Calculated properties

Crystal & Symmetry & Case & measured & Functional & Remark & Computed Eg^dir [eV] \\
\hline
Ga5AlP6 & P3m1 & -1% uniaxial strain along [1-100] & - & DFT-PBEsol & - & 1.335 \\
PbZrO₃ & Pnma & - & - & DFT-PBEsol & - & 2.623 \\
SnSSe & P3m1 & +2.4% uniaxial strain along [1-100], other dimensions held & - & PBE0@PBE & - & 2.217 \\
Ge₃Si₅ & Cm & +3% uniaxial strain along [100] & - & DFT-r2SCAN & - & 0.956 \\
CdZn₂S₃ & P3m1 & +1.6% biaxial strain in the (0001) plane & - & HSE06@PBE & - & 2.522 \\
Ge₂BiAsTe₅ & P3m1 & - & - & rVV10 & - & 0.365 \\
spinel Y₂CdS₄ & Fd3̄m & at 0.5 GPa & - & DFT-PBEsol & - & 0.967 \\
Y8O8STe3 & P4/mmm & at 8 GPa & - & PBE0@PBE & - & 3.509 \\
HfGe2Si3N8 & C2 & - & - & DFT-PBEsol & - & 1.974 \\
zincblende GaSb & - & -2.4% uniaxial strain along [001], other dimensions held & unstrained GaSb (sphalerite, F-43m): band gap = 0.72 eV & HSE06@PBE & doubtful: the step to a band edge, which was taken from another method's bands, may not hold here & 1.069 \\
HfZrGe₂O₈ & I4̄ & +2.25% biaxial strain in the (100) plane & - & HSE06@PBE & - & 5.997 \\
HfTiO4 & R-3m & - & - & DFT-PBE & - & 1.904 \\
W2S3Se & Cm & -1% biaxial strain in the (100) plane & - & PBE0 & - & 2.659 \\
CdHgZn₂Se₄ & P3m1 & +3% biaxial strain in the (0001) plane & - & DFT-PBE & - & 0.191 \\
PbSrTi₂O₆ & Pmm2 & on the lattice of PbSrHf2O6 & - & DFT-PBE & - & 1.927 \\
HgBe₃S₂Se₂ & Pmm2 & -2% biaxial strain in the (010) plane & - & PBEsol+D3(BJ) & - & 1.353 \\
Mo4SSe7 & Pm & - & - & DFT (LDA) & - & 1.153 \\
LuTaO₄ & P4̄m2 & - & - & HSE06@PBE & - & 4.944 \\
4H-Ge & - & +1% biaxial strain in the (0001) plane & - & DFT-HSE06 & doubtful: the step to a band edge, which was taken from another method's bands, may not hold here & 0.263 \\
Cs₂HgS₂ & Pbam & +2.4% biaxial strain in the (010) plane & - & HSE06@PBE & - & 3.360 \\
w-BN & P6₃mc & - & BN (hexagonal (h-BN), P63/mmc): smallest direct gap = 6.45 eV (film, doped, 300 K, photocurrent excitation spectroscopy) & DFT-HSE06 & - & 9.971 \\
BiSbS3 & - & sheet & - & HSE06@PBE & - & 1.391 \\
rocksalt NaBr & - & - & band gap = 7.1 eV & DFT-PBEsol & - & 4.073 \\
SiGe & P3m1 & - & - & DFT-HSE06 & - & 1.584 \\
KLiO8Br2 & R-3m & at 5 GPa & - & LAK & - & 3.648 \\
CuGaW₂O₈ & C2/c & - & - & PBE0 & - & 2.618 \\
sinoite (Si₂N₂O) & - & -1% uniaxial strain along [100] & - & DFT (LDA) & - & 5.028 \\
Cs₂Sn₂Br₃I₃ & Pmmm & +1.5% biaxial strain in the (001) plane & unstrained Cs2Sn2Br3I3 (alloy, Pm-3m): band gap = 1.56 eV (diffuse reflectance) & HSE06@PBE & - & 1.078 \\
SiSSe & P3m1 & - & - & DFT (LDA) & - & 1.367 \\
Pb₂ZrTiO₆ & I4/m & - & - & DFT-HSE06 & - & 3.607 \\
TiO₂ & P4₂/mnm & on the lattice of GeO2 & unstrained TiO2 (rutile, P42/mnm): smallest direct gap = 3.2 eV & DFT-PBE & - & 1.970 \\
Na₂PtO₃ & Fddd & -3% biaxial strain in the (001) plane, other dimensions held & - & HSE06@PBE & - & 3.462 \\